W2S3Te (P3m1), P3m1 order with 20% unlike pairs by HSE06 => calculated band gap 0.98 eV
NaYbS2 (R-3m, No. 166) by r2SCAN (remark: 4f levels left out) => hole eff. mass (directional harmonic avg.) 0.541 m0
NiAs-type TiS, +3% uniaxial strain along [11-20] by LAK (remark: doubtful: the average over energy may be far from the value at the Fermi level itself, and can even change the other way) => electronic DOS in a window of about ±0.2 eV centered on the Fermi energy 0.630 states/eV per atom
Ta2Nb4CN2 (C2), -0.5% uniaxial strain along [001] by PBE => electronic DOS in a window of about ±0.2 eV centered on the Fermi energy 0.333 states/eV per atom, strain energy 0.421 meV atom⁻¹, uniaxial stress (tension positive) -1.787 GPa
SrAl2TiO6 (R32, No. 155), at 12 GPa by PBEsol => calculated minimum direct band gap 1.956 eV
face-centered cubic Co by PBE => elastic stiffness c12 164.6 GPa, elastic stiffness c44 145.8 GPa, largest local magnetic moment (spin contribution) 1.773 μ_B, Voigt-Reuss-Hill Poisson ratio ν_VRH 0.284, polycrystalline longitudinal sound velocity 6.202 km/s, v_t (polycrystal) 3.405 km/s [experimental value: C12 = 160 GPa (298 K), C44 = 92 GPa (298 K), Poisson's ratio = 0.337 (β (fcc), 298 K); Co (P63/mmc): transverse speed of sound = 3.1 km/s (293 K); Co (cubic close-packed (fcc), nanocrystalline, Fm-3m): ordered moment = 1.8 μB (film, 21.6 nm, for Co, 300 K, SQUID magnetometry); Co (hcp, P63/mmc): longitudinal speed of sound = 5798 m/s, or 5.798 km/s (polycrystal)]
HfSeTe (P-3m1, No. 164) by PBE+D3(BJ) => average volume per atom 26.6 Å^3/atom
GaS (R3m, No. 160) by PBEsol+D3(BJ) => average volume per atom 20.5 Å^3/atom [experimental value: GaS (P63/mmc): volume = 21.57 Å³/atom (diffraction)]
ZrTaCN (P4/mmm, No. 123), +0.8% uniaxial strain along [001] by r2SCAN => cell parameter a 3.184 Å, lattice constant c 4.612 Å, mass density 10.59 g/cm³, nearest-neighbor distance averaged over all atoms 2.251 Å, shortest C–neighbor distance in the first coordination shell 2.251 Å, longest center-to-vertex distance in the C coordination polyhedron 2.306 Å
TaNbO5 (C2/m), -1.2% uniaxial strain along [010] by AM05 => calculated minimum direct band gap 2.139 eV
L21 NbFe2Al by GW (G0W0@PBEsol) (remark: doubtful: the step to a band edge, which was taken from another method's bands, may not hold here) => calculated band gap 0.25 eV
MnZn4S5 (P63mc, No. 186) by PBE => hole eff. mass (directional harmonic avg.) 0.691 m0, largest local magnetic moment (spin contribution) 4.194 μ_B, energy per atom referenced to the P3m1-ordered phase with 20% unlike pairs -0.382 meV atom⁻¹
NaSr2TaS6 (Fm-3m, No. 225) by LDA => electronic DOS in a window of about ±0.2 eV centered on the Fermi energy 0.780 states/eV per atom
TiTaRuAl (P4mm) by PET-OMat-S (machine-learned potential) (remark: without LO-TO splitting) => ω_max(Γ) 295 1/cm
Mg8S4Se3Te (P3m1, No. 156) by PBE => conduction-band effective mass 0.23 m0
W3MoO12 (Pmm2, No. 25) by PET-OMAD-S (machine-learned potential) => average volume per atom 13.9 Å^3/atom
YHg (Pm-3m), on the lattice of CaHg by MACE-MPA-0 (machine-learned potential) => polycrystalline longitudinal sound velocity 2.877 km/s, v_t (polycrystal) 1.497 km/s, Debye temperature derived from elastic moduli 165.2 K
BaSrTi2O6 (Fm-3m, No. 225), +1% uniaxial strain along [110] by rigid-ion Morse (force field) => strain energy 0.921 meV atom⁻¹, uniaxial stress (tension positive) 2.352 GPa
cubic perovskite CaSnO3 by optB88-vdW => average volume per atom 13.6 Å^3/atom [experimental value: volume = 10.97 Å³/atom (diffraction)]
In3Bi (Fm-3m, No. 225) by r2SCAN (remark: doubtful) => Fermi-surface average of v_F 9.714 10⁵ m/s
Cd4Se3Te (Pmm2) by PBEsol (remark: doubtful) => average volume per atom 29.6 Å^3/atom
MgZrO3 (Cm), -3.6% biaxial strain in the (001) plane by GLLB-SC (remark: doubtful) => conduction-band effective mass 1.67 m0
1T-SnSe2 (P-3m1, No. 164), +3% biaxial strain in the (0001) plane, other dimensions held by rev-vdW-DF2 => lowest zone-centre optic mode frequency (negative when imaginary) 116.4 1/cm
BaPtSn (P-6m2) by PBE => average volume per atom 30.4 Å^3/atom
WSTe (P63mc, No. 186) by HSEsol => calculated band gap 0.89 eV
RuNi (P3m1, No. 156) by PET-OMat-S (machine-learned potential) => average volume per atom 12.5 Å^3/atom
Cd7ZnTe8 (P3m1, No. 156) by Stillinger-Weber (force field) => Hill-averaged shear modulus G_H 19.93 GPa, Hill-averaged Young's modulus 51.98 GPa, elastic stiffness c11 73.92 GPa, elastic stiffness c12 32.17 GPa, elastic stiffness c13 28.04 GPa, elastic stiffness c33 73.75 GPa
Zr2Cr2WRe (C2/m, No. 12) by SevenNet-l3i5 (machine-learned potential) => enthalpy of formation -0.19 eV per atom
Ba2LiOsO6 (Fm-3m) by HSE06 => net magnetization 0.00 μB/atom
V3Te4 (P63/m) by r2SCAN => electronic DOS in a window of about ±0.4 eV centered on the Fermi energy 0.584 states/eV per atom
HfTi2Mo3N6 (P3m1) by PET-OMat-S (machine-learned potential) => average volume per atom 10.3 Å^3/atom
SbO2 (Fm-3m, No. 225) by PBEsol (remark: doubtful) => enthalpy of formation -1.03 eV per atom [experimental value: Sb2O4 (phase not stated): formation enthalpy = -895 kJ/mol (298 K)]